{"formula": "intermetallic AlSc2Hf", "sg": "P4/mmm", "xc": "PET-MAD-S 1.6 (machine-learned potential)", "volume per atom [Å^3/atom]": 21.5}
{"formula": "GeCdZn5Se7", "sg": "R3m", "xc": "PBEsol", "volume per atom [Å^3/atom]": 24.1}
{"formula": "η-AuSn4", "sg": "Ccce", "case": "(001) in-plane biaxial strain of +0.8%", "observed": "unstrained AuSn4 (Aea2): volume = 24.84 Å³/atom (diffraction)", "xc": "PBEsol", "volume per atom [Å^3/atom]": 25.1}
{"formula": "Ga2Si2O7", "sg": "C2/m", "xc": "optB88-vdW", "volume per atom [Å^3/atom]": 10.8}
{"formula": "ordered AuBr1.5Cl0.5", "sg": "Pm", "xc": "BEEF-vdW", "remark": "doubtful: it relaxed to a cell whose proportions differ from the given one's by over 8%", "volume per atom [Å^3/atom]": 33.7}
{"formula": "barium lithium oxide (Ba2LiO3)", "sg": "Immm", "xc": "HSE06", "volume per atom [Å^3/atom]": 17.1}
{"formula": "PdSbAs", "sg": "Pmn21", "xc": "LDA", "volume per atom [Å^3/atom]": 20.5}
{"formula": "GaVO4", "sg": "Cmcm", "xc": "r2SCAN", "volume per atom [Å^3/atom]": 11.5}
{"formula": "barium silver arsenide (BaAg4As2)", "sg": "R-3m", "xc": "PBEsol", "volume per atom [Å^3/atom]": 21.2}
{"formula": "W2MoSnC4", "sg": "P3m1", "xc": "HSE06", "volume per atom [Å^3/atom]": 13.0}
{"formula": "C5Bi4", "sg": "R3c", "xc": "PBEsol+D3(BJ)", "remark": "doubtful: it relaxed to a cell whose proportions differ from the given one's by over 8%", "volume per atom [Å^3/atom]": 17.2}
{"formula": "NaHSe", "sg": "Amm2", "xc": "r²SCAN+rVV10", "remark": "doubtful: this method may have relaxed the cell to another structure than the given one", "volume per atom [Å^3/atom]": 19.3}